The (111) surface of L12 Rh₃Ta (thickness t = 13.3 Å) was studied in optB88-vdW, where its computed bandgap equals 0.00 eV.
Within r2SCAN+D3(BJ), a 2D sheet of V₂TiHfSe₈ (C2/m, No. 12) (2L) is found to have a mean density of states in a window of roughly ±0.2 eV centred on EF of 0.283 states/eV per atom, an electron spin polarization in an energy window around EF of 63.49 % and a highest spin moment of any atom of 1.409 μB.
Sb substituting for Ga in Cr2GaC MAX phase (P63/mmc) (1 in 8) was studied in r²SCAN, where its mean density of states in a window of roughly ±0.4 eV centred on EF equals 0.673 states/eV per atom, its electron spin polarization in an energy window around EF equals 51.06 %, its total magnetization of the cell equals 33.65 μB and its highest spin moment of any atom equals 2.420 μB.
Within r²SCAN, the (001) surface of Rh₄MgGe₆ (I4̄2m, No. 121) (thickness t = 13.6 Å) is found to have a mean density of states in a window of roughly ±0.2 eV centred on EF of 0.323 states/eV per atom.
A Sn atom occupying an As lattice site in Sc₂PAs (P4/mmm, No. 123) (on 1 of 8 sublattice sites) was studied in GGA-PBEsol, where its mean density of states in a window of roughly ±0.4 eV centred on EF equals 0.230 states/eV per atom.
The (100) surface of Ag2CuSbSe4 (I-42m) (14.3 Å film) was studied in BEEF-vdW, where its mean density of states in a window of roughly ±0.2 eV centred on EF equals 0.422 states/eV per atom.
A neutral Nb vacancy defect in Al₅CoNb (P4/mmm, No. 123) (28-atom cell, μi = μi(pure element)) was studied in GGA-PBEsol (remark: doubtful), where its formation enthalpy equals 0.62 eV.
The (001) surface of VTaSi (Pnma, No. 62) (thickness t = 15.7 Å) was studied in GGA-PBEsol, where its γ_surf equals 3.08 J m-2.
Within SevenNet-0 (machine-learned potential), Sn₂Al₂AgLiSe₈ (Imm2, No. 44) is found to have a shear sound speed (polycrystalline) of 1.701 km s⁻¹ and a θD from the mean sound velocity of 197.0 K.
The (010) surface of Al₂Zn₃Ag₃ (C2/m, No. 12) (thickness t = 4.6 Å) was studied in GGA-PBEsol, where its work function φ equals 4.48 eV.
The (001) surface of GaPd₅Pt₆ (Immm, No. 71) (thickness t = 11.7 Å) was studied in GGA-PBEsol, where its work function φ equals 5.42 eV.
As substituting for P (site 1 of 2) in BaGe7P12 (R-3) (1 in 24) was studied in HSE, where its computed largest gap near EF equals 1.591 eV and its computed energy gap between occupied and unoccupied states equals 1.591 eV. In experiments on undoped BaGe7P12 (R-3), the band gap is 1.6 eV (powder, diffuse reflectance).
Within HSE, Ca₂SrN₂ (P3̄m1, No. 164) is found to have a computed minimum direct band gap of 2.933 eV.
A (010)-oriented film of V₂Ti₃C₅ (roughly 8 Å in thickness, outermost Ti sites occupied by Zr) was studied in BLYP, where its mean density of states in a window of roughly ±0.2 eV centred on EF equals 0.272 states/eV per atom.
The (010) surface of Rh₆VMg₅ (Cmmm, No. 65) (thickness t = 6.5 Å) was studied in GGA-PBEsol, where its γ_surf equals 1.58 J m-2.
The (100) surface of AlRh₂Ta (I4/mmm, No. 139) (thickness t = 4.0 Å) was studied in r²SCAN, where its mean density of states in a window of roughly ±0.2 eV centred on EF equals 1.147 states/eV per atom.
Neutral interstitial F in beryllium dihydride (I4̄2d, No. 122) (48-atom supercell) was studied in r²SCAN, where its maximum host-atom displacement equals 2.587 Å.
TiWRu3Co3 (P-4m2) was studied in HSE, where its mean density of states in a window of roughly ±0.4 eV centred on EF equals 0.634 states/eV per atom.
Within HSE, a (110)-oriented film of NbTiO₄ (film thickness ca. 7 Å, Miller indices {100} in the underlying tetragonal lattice, S substitution at the outermost O positions) is found to have a work function φ of 5.56 eV.
A neutral Au vacancy defect (next to 3 As) in Au₂Sr₂PAs (P6̄m2, No. 187) (24-atom supercell) was studied in PBEsol+D3(BJ) (remark: doubtful), where its total magnetization of the cell equals 0.333 μB and its highest spin moment of any atom equals 0.029 μB.
Within r²SCAN, KRbGeI4 (Cmcm) is found to have an average electron effective mass of 0.15 m_0.
Within SevenNet-0 (machine-learned potential), Y2NiP (Amm2) is found to have an atomic volume of 20.4 A^3/atom.
Within GGA-PBEsol, the (10-10) surface of LiF2H (R-3m) (4.3 Å film) is found to have a γ_surf of 0.60 J m-2.
Within r²SCAN, the (001) surface of Ga₂AuBa (Cmcm, No. 63) (thickness t = 14.4 Å) is found to have a mean density of states in a window of roughly ±0.2 eV centred on EF of 0.508 states/eV per atom.